Calculated properties

formula & symmetry & system & theory & remark & mean atomic volume [Å³/atom] & experimental value \\
\hline
C6Cs2N6Pt & P-31m, trigonal & - & DFT-r2SCAN & - & 26.2 & - \\
TaNbPt & Fmmm & - & DFT-PBEsol & - & 17.3 & - \\
C4H9Sb7 & P2_1/m, monoclinic & - & rVV10 & doubtful: the cells may differ in a second way, such as a distortion that only some of them made, so their differences needn't come from the stated change & 18.7 & - \\
BaPb2Te3 & P-3m1, trigonal & under biaxial strain of -0.5% in the (0001) plane & DFT-HSE06 & - & 37.3 & - \\
FeMn3Ni4 & P4/mmm, tetragonal & - & PET-OMat-S (machine-learned potential) & - & 12.0 & - \\
Au5NbPd3 & Imm2, orthorhombic & - & DFT-PBEsol & - & 16.1 & - \\
GeHfTa & P4/nmm, tetragonal & - & DFT-PBEsol & - & 17.9 & - \\
Fe2O9RuSr3 & P-3m1, trigonal & under biaxial strain of -0.5% in the (11-20) plane & DFT-r2SCAN & - & 11.7 & - \\
BaF6Mn2 & P-31m, trigonal & - & DFT-r2SCAN & - & 16.6 & - \\
Cr4MoNb2Ta & Pmmm, orthorhombic & - & N12 & - & 14.2 & - \\
La2MgO6Si & R-3, rhombohedral & - & MACE-MPA-0 (machine-learned potential) & - & 11.3 & - \\
Cd5S4Te2Zn & P3m1, trigonal & - & GAM & - & 29.5 & - \\
Heusler MnNi2Sb & Fm-3m & - & PET-OMat-S (machine-learned potential) & - & 13.8 & volume 13.50 Å³/atom (diffraction) \\
NiGe (nickel germanide) & P6_3/mmc, hexagonal & - & DFT-HSE06 & - & 13.7 & NiGe (Pnma): volume 13.40 Å³/atom (diffraction) \\
TiPtSi & P-62m & - & LAK & - & 15.1 & - \\
HfNbCoGe2 & C2/m & -1% biaxial strain in the (001) plane & DFT-PBEsol & - & 15.2 & - \\
Ti4ZrFe5 & P4/mmm & at 6 GPa & PET-OMat-S (machine-learned potential) & - & 13.0 & - \\
Hf (hafnium) & Im-3m, cubic & - & PBEsol+SOC & - & 21.1 & Hf (P63/mmc): volume 22.35 Å³/atom (diffraction) \\
alpha-molybdenum monoboride & - & - & optPBE-vdW & - & 10.5 & volume 10.23 Å³/atom (diffraction) \\
Ir3Sc4 & R-3m, rhombohedral & -0.5% uniaxial deformation along [11-20] & DFT-r2SCAN & - & 18.6 & - \\
CH7N7O4 & Pc, monoclinic & under biaxial strain of +2.4% in the (001) plane & rVV10 & - & 9.2 & unstrained CH7N7O4 (Pc): volume 9.59 Å³/atom (293 K, diffraction) \\
Rh & Fm-3m & +1% biaxial strain in the (110) plane & GFN1-xTB (tight binding) & - & 14.4 & unstrained Rh (Fm-3m): volume 13.75 Å³/atom (diffraction) \\
MoN & P63/mmc & +2.4% uniaxial strain along [1-100] & r2SCAN+SOC & - & 10.1 & unstrained MoN (P63mc): volume 10.01 Å³/atom (diffraction) \\
AsBa4O8Y & Cmmm, orthorhombic & - & SevenNet-0 (machine-learned potential) & - & 16.8 & - \\